Simulation summary

Formula; Space group; Case; Theory; Remark; Result; experiment
KTl2InF4; Pm; -; HISS+SOC; -; theoretical energy band gap 2.8 eV; -
CaNi₂Al; R3̄m, No. 166; -; MS1; -; V/N 18 Å³ per atom; -
Ca₂HgO₃; R3̄m, No. 166; -; r²SCAN; -; V/N 16 Å³ per atom; -
A15 V3Pd; Pm-3n; -; r²SCAN; -; "largest normal-mode wavenumber at the simulation cell's Brillouin-zone center 297.3 cm⁻¹; Poisson's ratio from the Hill-averaged bulk and shear moduli 0.317; longitudinal wave velocity of the polycrystalline aggregate 6.495 km/s; v_t (polycrystal) 3.363 km/s; Debye temperature Θ_D from the average sound velocity 468.3 K"; -
ZrIrAgAl; F-43m; -; SevenNet-l3i5 (machine-learned potential); -; "single-crystal elastic constant C11 130.5 GPa; single-crystal elastic constant C12 162.5 GPa; single-crystal elastic constant C44 -23.35 GPa"; -
Ti3Ge; Pm-3m; -; r²SCAN; -; "density 5.625 g cm⁻³; ⟨d_NN⟩ 2.826 Å; cell parameter a 3.997 Å; average distance from the Ti site to its 12 nearest neighbors 2.826 Å"; -
HfZr₂C₃; P3m1, No. 156; +1.6% biaxial strain in the (0001) plane; SevenNet-l3i5 (machine-learned potential); -; V/N 17 Å³ per atom; -
MgAlInS₄; P222, No. 16; -; PET-OMat-S (machine-learned potential); -; V/N 24 Å³ per atom; -
LiIn2SbTe2; I-4m2; +1.5% biaxial strain in the (110) plane; r²SCAN; -; "E_strained − E_unstrained 1.788 meV per atom; average in-plane stress (tensile positive) 0.551 GPa"; -
CdZn7Te8; P3m1; -; r²SCAN; -; V/N 29 Å³ per atom; -
B₃P₂Bi; P3m1, No. 156; on the lattice of B3P2Sb; HSE; -; theoretical energy band gap 0.0 eV; -
AuGaO₂; P6₃/mmc, No. 194; -; MACE-MPA-0 (machine-learned potential); without LO-TO splitting; ω_max(Γ) 582 cm⁻¹; -
rock-salt GaTe; -; +2.25% shear strain between [001] and [110]; GGA-PBEsol; -; "average DOS within approximately ±0.2 eV of the Fermi level 0.393 states/eV per atom; avg. Fermi velocity v_F 11.56 10⁵ m/s; E_strained − E_unstrained 0.597 meV per atom; τ 0.400 GPa"; -
SrTa₂O₆; C2/m, No. 12; -; PET-OMat-S (machine-learned potential); -; V/N 15 Å³ per atom; SrTa2O6 (Pnma): volume = 13.12 Å³/atom (diffraction)
VPt; P4/nmm, No. 129; -; PBEsol+DMFT; -; "max. long-lived d moment (PM state) 0.248 μB; max. instantaneous d moment 1.887 μB; quasiparticle mass enhancement 1.271"; -
AlN; Fm-3m; -1.2% biaxial strain in the (001) plane; r²SCANh; -; theoretical energy band gap 6.2 eV; unstrained AlN (phase not stated): band gap = 6.28 eV (5 K, direct, optical absorption)
LaIrCuZn; R3m; -; GGA-PBEsol; -; "density 9.915 g cm⁻³; ⟨d_NN⟩ 2.604 Å; cell parameter a 4.291 Å; cell length c 14.50 Å; average distance from the La site to its 14 nearest neighbors 3.243 Å"; -
Al₂NP; R3m, No. 160; -; SCAN+rVV10; -; V/N 15 Å³ per atom; -
Cu₂IrZn; P4/mmm, No. 123; -; GGA-PBEsol; -; lowest zone-centre optic mode frequency (negative when imaginary) 139.8 cm⁻¹; -
Hf6CO2; P-31m; -; GGA-PBEsol; -; "single-crystal elastic constant C33 311.5 GPa; single-crystal elastic constant C44 76.08 GPa; Poisson's ratio from the Hill-averaged bulk and shear moduli 0.300; longitudinal wave velocity of the polycrystalline aggregate 4.666 km/s; v_t (polycrystal) 2.495 km/s; Debye temperature Θ_D from the average sound velocity 334.6 K"; -
PdZn₂; P3̄m1, No. 164; -; RPA@PBEsol; doubtful: it includes the strain energy of another functional's geometry; enthalpy of formation -0.3 eV per atom; -
MnAu₂; I4/mmm, No. 139; -; r²SCAN; -; enthalpy of formation -0.3 eV per atom; -
Co3NiSi8; Pm-3m; +3% biaxial strain in the (110) plane; GGA-PBEsol; -; "average DOS within approximately ±0.4 eV of the Fermi level 0.309 states/eV per atom; E_strained − E_unstrained 21.43 meV per atom; average in-plane stress (tensile positive) 8.164 GPa"; -
NbVWSi6; Fmm2; -; r²SCAN-L; -; average DOS within approximately ±0.2 eV of the Fermi level 0.313 states/eV per atom; -